Calculated properties

TiNbN₂ in Pmm2 was studied in rev-vdW-DF2, where its volume equals 10.4 Å³/atom.
InGa₂AlO₆ in R3 (+0.5% [0001] uniaxial strain) was studied in PBEsol, where its volume equals 10.1 Å³/atom.
Within PBE, ordered Ta₀.₅Nb₀.₅C in P-6m2 ((0001) in-plane biaxial strain of +0.75%) is found to have a volume of 11.8 Å³/atom.
WCo₇ in Pmm2 was studied in PET-OMat-S (machine-learned potential), where its volume equals 11.4 Å³/atom.
Fe3Ni2 in P4/mmm (-1% biaxial strain in the (001) plane) was studied in PET-OMat-S (machine-learned potential), where its volume equals 11.2 Å³/atom.
Sr₂TiRuO₆ in I4/m (+1.5% [001] uniaxial strain) was studied in r2SCAN, where its volume equals 12.1 Å³/atom.
When Mn3NiN (Pm-3m) is measured, the volume is 11.74 Å³/atom (diffraction). Mn₃NiN in Pm-3m was studied in PBE (remark: doubtful), where its volume equals 11.3 Å³/atom.
Within PBE, Sm9Co5Si8 in Immm is found to have a volume of 19.8 Å³/atom.
Experiment gives TlNa2 (C2221) a volume of 30.14 Å³/atom (diffraction). TlNa₂ in P6/mmm was studied in PBE, where its volume equals 29.6 Å³/atom.
Within PET-OMat-S (machine-learned potential), Cu2CdSnO4 in P-3m1 (at 16 GPa) is found to have a volume of 13.2 Å³/atom.
In5PAs4 in I-4 (+1% biaxial strain in the (001) plane) was studied in SevenNet-0 (machine-learned potential), where its volume equals 29.1 Å³/atom.
AlB₃N₄ in Imm2 (at 6 gigapascals) was studied in PBE+D4, where its volume equals 9.1 Å³/atom.
ZnGaAlO₄ in Imma ((001) in-plane biaxial strain of +1.2%) was studied in PBEsol, where its volume equals 10.0 Å³/atom.
Within PBEsol, YScSi2O7 in C2 is found to have a volume of 12.1 Å³/atom.
As measured, CdSiO3 (P21/c) has a volume of 12.62 Å³/atom (293 K, diffraction). CdSiO₃ in Cm was studied in r2SCAN, where its volume equals 11.9 Å³/atom.
Measurements on YAlO3 (P63/mmc) find a volume of 12.34 Å³/atom (diffraction). cubic perovskite YAlO3 in Pm-3m was studied in LDA, where its volume equals 9.7 Å³/atom.
In₃BP₄ in R3m was studied in PET-OMAD-S (machine-learned potential), where its volume equals 21.8 Å³/atom.
Within PBEsol, BiAsSe₄ in I4₁/a is found to have a volume of 25.9 Å³/atom.
InGa₂P₃ in R3 was studied in vdW-DF-C09, where its volume equals 22.4 Å³/atom.
In experiments on Th2Fe17 (R-3m), the volume is 13.95 Å³/atom (diffraction). Th₂Fe₁₇ in R-3m was studied in PBEsol, where its volume equals 12.7 Å³/atom.
Within PBE, TiV in R-3m is found to have a volume of 15.5 Å³/atom.
Within PBEsol, In3BN4 in Pm is found to have a volume of 12.7 Å³/atom.
MgSnO₃ in Cm was studied in MACE-MPA-0 (machine-learned potential), where its volume equals 12.2 Å³/atom.
Experimentally, CdSe (P63mc) has a volume of 28.05 Å³/atom (diffraction). wurtzite CdSe in P6₃mc was studied in BLYP, where its volume equals 31.2 Å³/atom.